ZrMoN2 (11-20) surface (space group P-6m2), film thickness 8.8 Å by GGA-PBE → theoretical band gap 0.00 eV
Mg2AsI (11-20) surface (space group R3m), film thickness 8.8 Å by HSE06@PBE → theoretical band gap 2.10 eV
Mo4TeS3Se4, sheet by GGA-PBEsol → theoretical band gap 1.51 eV
ordered In0.5Ga0.5As (11-20) surface (space group P3m1), film thickness 6.2 Å by r2SCAN0 → theoretical band gap 2.35 eV; vs observed: bulk In0.5Ga0.5As (alloy, F-43m): band gap = 0.75 eV
MgBe2As2 (space group P-3m1), (11-20) surface, 3.8 Å film by HSE06@PBE → theoretical band gap 2.47 eV
orthorhombic GeS (space group Pnma), sheet, 1-layer by HSE06@PBE → theoretical band gap 2.39 eV; vs observed: GeS (Pnma): band gap = 1.6 eV (nanostructure, 60 layers, absorption edge)
MoO3-II, sheet, 3-layer by PBE0@PBE → theoretical band gap 4.00 eV; vs observed: bulk MoO3 (Pnma): band gap = 2.8 eV (powder, diffuse reflectance)
ScGaAl2O6 (space group Cm) by r2SCANh → theoretical band gap 5.45 eV
α-LiBO2 (0 1 0) surface, film thickness 6.6 Å by HSE06@PBE → theoretical band gap 6.83 eV; vs observed: bulk LiBO2 (P21/c): optical gap = 7.56 eV (vacuum-UV transmission cutoff)
galena (PbS) (space group Fm-3m), (1 1 0) slab, film thickness 14.6 Å by optB86b-vdW → theoretical band gap 0.00 eV; vs observed: bulk PbS (cubic, Fm-3m): band gap = 0.41 eV (298 K)
KInS2 (space group R-3m) by HSE06@PBE → theoretical band gap 2.83 eV
AlBN2 (0 1 0) surface (space group Pmc2_1), film thickness 5.0 Å by GGA-PBEsol → theoretical band gap 1.88 eV
zinc-blende MgSe (1 1 0) surface, film thickness 4.2 Å by HSE06@PBE → theoretical band gap 4.01 eV; vs observed: bulk MgSe (zinc blende, F-43m): band gap = 4.05 eV (300 K)
orthorhombic tridymite (SiO2) (space group C222_1), (1 1 0) slab, film thickness 13.2 Å by HSE06@PBE → theoretical band gap 3.50 eV; vs observed: bulk SiO2 (phase not stated): band gap = 9.0 eV (indirect)
layered hexagonal AlN (space group P63/mmc), (10-10) surface, 11.4 Å film by r²SCAN → theoretical band gap 2.36 eV; vs observed: bulk AlN (hexagonal, P63mc): band gap = 6.28 eV (0 K)
HfSiC2 (11-20) surface (space group R3m), film thickness 4.9 Å by GGA-PBEsol (remark: doubtful: the gap is so narrow that the bands may be crossed or inverted) → theoretical band gap 0.07 eV